Computed values

CoHf₂Si₂ (C2/m, #12), +1.5% (001) biaxial strain by r²SCAN -> unit-cell edge length a 9.893 Å, b 3.902 Å, c-axis length 9.277 Å, density 10.03 g/cm³, average nearest-neighbor distance 2.445 Å, shortest Hf–neighbor distance in the first coordination shell 2.659 Å
BeCdO₄Sn (I4̄, #82) by HSE06 -> unit-cell edge length a 5.018 Å, c-axis length 7.510 Å, density 5.342 g/cm³, average nearest-neighbor distance 1.759 Å
GeN₂Sc₃ (P6₃/mmc, #194), 6 GPa by r²SCAN -> unit-cell edge length a 3.187 Å, c-axis length 18.50 Å, density 4.808 g/cm³, average nearest-neighbor distance 2.298 Å
Si₃Ti₂Zr₃ (Cmcm, #63), -1% (100) biaxial strain by r²SCAN -> unit-cell edge length a 3.838 Å, b 11.18 Å, c-axis length 13.25 Å, density 5.299 g/cm³, average nearest-neighbor distance 2.593 Å, shortest Zr–neighbor distance in the first coordination shell 2.788 Å
Cd2Zn5S4Se3 (R3m) by r²SCAN -> unit-cell edge length a 3.974 Å, c-axis length 69.02 Å, density 4.838 g/cm³, average nearest-neighbor distance 2.388 Å
CoEuZn₃ (Pm3̄m, #221), 15 GPa by GGA-PBEsol -> unit-cell edge length a 4.334 Å, density 8.304 g/cm³, average nearest-neighbor distance 2.346 Å, average distance from the Eu site to its 12 nearest neighbors 3.064 Å
ScC3O6H3 (R3m) by r²SCAN -> unit-cell edge length a 10.03 Å, c-axis length 3.851 Å, density 2.672 g/cm³, average nearest-neighbor distance 1.258 Å
SnZrSe2Te2 (Cm), -2.4% biaxial strain in the (100) plane by r2SCAN+D3(BJ) -> unit-cell edge length a 14.94 Å, b 3.762 Å, c-axis length 6.840 Å, density 6.028 g/cm³, average nearest-neighbor distance 2.731 Å, shortest Zr–neighbor distance in the first coordination shell 2.619 Å
EuCuSF (P4/nmm) by GGA-PBEsol -> unit-cell edge length a 3.834 Å, c-axis length 8.467 Å, density 7.112 g/cm³, average nearest-neighbor distance 2.415 Å, shortest S–neighbor distance in the first coordination shell 2.386 Å, maximum first-shell S–neighbour separation r_max 2.386 Å [measured: a = 3.949, c = 8.642 Å (diffraction)]
MnPdPtZn (F4̄3m, #216), 4 GPa by GGA-PBEsol -> unit-cell edge length a 6.042 Å, density 12.71 g/cm³, average nearest-neighbor distance 2.616 Å, average distance from the Zn site to its 8 nearest neighbors 2.616 Å
Al₂Hf₅N₃ (R3̄m, #166) by r²SCAN -> unit-cell edge length a 3.175 Å, c-axis length 50.85 Å, density 11.09 g/cm³, average nearest-neighbor distance 2.380 Å
BiGa₂Mg₅ (I4/mmm, #139), -0.8% (001) biaxial strain by r²SCAN -> unit-cell edge length a 6.252 Å, c-axis length 8.705 Å, density 4.586 g/cm³, average nearest-neighbor distance 3.102 Å, shortest Mg–neighbor distance in the first coordination shell 3.102 Å, maximum first-shell Mg–neighbour separation r_max 3.126 Å
C₂₈H₂₀N₂O₄ (C2/c, #15), 1.5 GPa by r2SCAN+D3(BJ) -> unit-cell edge length a 22.89 Å, c-axis length 16.55 Å, density 1.605 g/cm³, average nearest-neighbor distance 1.157 Å, shortest N–neighbor distance in the first coordination shell 1.378 Å, maximum first-shell N–neighbour separation r_max 1.444 Å [measured: C28H20N2O4 (C2/c): a = 23.385, b = 5.364, c = 17.487 Å (single crystal, 123 K, single-crystal X-ray diffraction, on the paper's own axes)]
Ag₃AuCd₂O₈ (P1̄, #2) by HSE06 -> unit-cell edge length a 5.913 Å, b 5.920 Å, c-axis length 6.502 Å, density 8.274 g/cm³, average nearest-neighbor distance 2.043 Å
C₇H₃AtN₄ (P2₁, #4), 1.5 GPa by r2SCAN+D3(BJ) -> unit-cell edge length a 4.204 Å, b 6.821 Å, c-axis length 12.96 Å, density 3.209 g/cm³, average nearest-neighbor distance 1.269 Å, first-shell ⟨d⟩ at the At site 2.178 Å
Au₅Bi₂CoIn₂ (P3m1, #156), 1 GPa by r²SCAN -> unit-cell edge length a 4.477 Å, c-axis length 12.45 Å, density 12.99 g/cm³, average nearest-neighbor distance 2.744 Å, shortest Au–neighbor distance in the first coordination shell 2.729 Å, maximum first-shell Au–neighbour separation r_max 3.505 Å